Computed values

| Compound | Space group | Case | measured | Functional | Remark | Result |
|---|---|---|---|---|---|---|
| monoclinic As₂Se₃ | C2/m | -1.5% uniaxial strain along [010] | unstrained As2Se3 (phase not stated): smallest direct gap 2.0 eV (single crystal, 300 K, optical absorption) | PBE0 | - | calculated Eg (direct) 1.728 eV |
| rhombohedral YGaSe₃ | R3m | - | - | HSE06+D3(BJ) | - | calculated Eg (direct) 1.139 eV; harmonic mean of the directional hole effective masses 0.514 mₑ |
| rhombohedral ZrSe₂ | R-3m | +0.75% biaxial strain in the (0001) plane | unstrained ZrSe2 (P-3m1): smallest direct gap 1.61 eV | LDA | doubtful: the gap is so narrow that the bands may be crossed or inverted | calculated Eg (direct) 0.940 eV |
| trigonal CaMg₂Sb₂O₈ | P-3 | - | - | AM05 | - | calculated Eg (direct) 2.303 eV |
| tetragonal BaMgSbF | P4/nmm | - | - | TASK | - | calculated Eg (direct) 2.194 eV |
| monoclinic La₂HfZrO₇ | Cm | at 10 GPa | - | HSE06 | - | calculated Eg (direct) 4.701 eV |
| trigonal InAlN₂ | P3m1 | +1.5% uniaxial strain along [0001] | Al0.5In0.5N (alloy, wurtzite, P63mc): optical gap 2.56 eV (film, sputtered on sapphire, degenerate n-type 10^20-10^21 cm-3, Burstein-Moss shifted) | PBEsol | - | calculated Eg (direct) 0.806 eV |
| hexagonal K₄Na₂PBi | P-6m2 | - | - | HISS | - | calculated Eg (direct) 0.679 eV; harmonic mean of the directional hole effective masses 0.432 mₑ; shear modulus (VRH average) 9.93 GPa; E_Hill 24.74 GPa; C11 32.03 GPa; C12 12.18 GPa |